At the LDA (VWN) level, orthorhombic TaNi3(001) surface (13.5-Å-thick slab) shows a density of states within about 0.2 eV of the Fermi level of 0.598 states/eV per atom.
According to PBEsol, MgNiF4(100) surface (space group Cmmm) (6.6-Å-thick slab) has an ionization potential of 7.87 eV.
At the PBE level, ZrPtGe(110) surface (space group F-43m) (8.7-Å-thick slab) shows an electron affinity of 3.87 eV.
According to r2SCAN, Co2Al(11-20) surface (space group P-3m1) (4.0-Å-thick slab) has a magnetic moment of 1.09 μB/atom.
According to LDA, rhombohedral BN has a hole mass (harmonic mean over directions) of 0.891 m_e.
According to PBEsol, AlBNSb(11-20) surface (space group R3m) (10.2-Å-thick slab) has a surface energy of 0.48 J/m2.
According to r2SCAN, defect stannite ZnIn2Se4 (space group I-42m) has a volume of 27.6 Å³/atom. In experiments on ZnIn2Se4 (I-4), the volume is 26.60 Å³/atom (diffraction).
At the PBE level, Sn2Si3C4Ge (space group P3m1) shows a density of states within about 0.4 eV of the Fermi level of 0.100 states/eV per atom.
According to PBEsol, Sb2ScFeO6 (space group R3m) (remark: not the ground state) has a calculated band gap of 0.81 eV.
At the HSE06@PBE level, Cd4HgSe2Te3 (space group Imm2) shows a calculated widest gap near the Fermi level of 0.816 eV and a calculated gap between filled and empty levels of 0.816 eV.
At the LAK level, a Co atom occupying a Ni lattice site in CuAl2-type Ta2Ni (space group I4/mcm) (25% Co substitution) shows a density of states within about 0.4 eV of the Fermi level of 0.820 states/eV per atom.
At the PBE+D3(BJ) level, Sb2SeSI2 (space group Pmc21) shows a density of 5.643 g/cm³, a mean distance to the nearest neighbour of 2.765 Å, a lattice constant a of 4.082 Å, a lattice constant b of 10.27 Å, a lattice constant c of 8.543 Å and a mean distance from Se to its 3 nearest neighbours of 2.738 Å.
At the PBEsol level, CoAl(10-10) surface (space group R-3m) (3.9-Å-thick slab) shows a magnetic moment of 0.45 μB/atom.
According to PBE, the (100) surface of TiCoSi (space group Pnma) (12.2 Å film) has a mean distance to the nearest neighbour of 2.357 Å, a distance between the film's outermost nuclei of 12.07 Å and a shortest distance between two atoms of 2.195 Å.
According to PBEsol, ZrGeTe(100) surface (space group P4/nmm) (15.5-Å-thick slab) has a surface energy of 1.35 J/m2.
According to rev-vdW-DF2, a sheet of GeBi2Te4 (space group R-3m) (layer number N = 1) has a mean distance to the nearest neighbour of 3.040 Å, a height between the outermost atoms of 11.08 Å and a lattice constant a of 4.336 Å.
At the PBE level, CdZn4Se5(100) surface (space group I-4m2) (8.1-Å-thick slab) (remark: doubtful: it includes the strain energy of another functional's geometry) shows a surface energy of 0.33 J/m2.
At the PBEsol level, CoPtCu (space group P3m1) shows a magnetic moment of 0.64 μB/atom.
According to PBEsol, the (010) surface of CoNiSi2 (space group Pmn21) (5.2 Å film) has a density of states within about 0.2 eV of the Fermi level of 0.972 states/eV per atom.
At the PBEsol level, NbSiC2 (space group P63mc) shows a lattice constant a of 3.195 Å and a lattice constant c of 22.02 Å.
At the WC level, Pt substituting for Pd in PdCd3 (space group Pm-3m) (1 in 8) (remark: doubtful: it includes the strain energy of another functional's geometry) shows a substitution energy of 0.19 eV.
According to PBEsol, a neutral Al-on-Ta antisite in TiTaAl6 (space group P4/mmm) (supercell size: 32 atoms) has a density of states within about 0.4 eV of the Fermi level of 0.326 states/eV per atom.
At the PBEsol level, ScAuGe(11-20) surface (space group P63mc) (4.3-Å-thick slab) shows a density of states within about 0.2 eV of the Fermi level of 0.482 states/eV per atom.
At the PET-OMat-S (machine-learned potential) level, TiPdSi2 (space group Pmc21) shows a shear modulus (Hill average) of 45.32 GPa and a Young's modulus (Hill average) of 122.6 GPa.